Simulation summary

Compound; Space group; Method; Density [g/cm³]; Mean NN distance [angstrom]; a-axis lattice constant [angstrom]; Lattice constant c [angstrom]; Average distance from the Br site to its 3 nearest neighbors [angstrom]; measured
Br3 Np1; P6_3/m, hexagonal; PBEsol; 6.928; 3.003; 7.787; 4.352; 3.026; density 6.62 g/cm³ (α, hexagonal), a = 7.917, c = 4.382 Å (diffraction)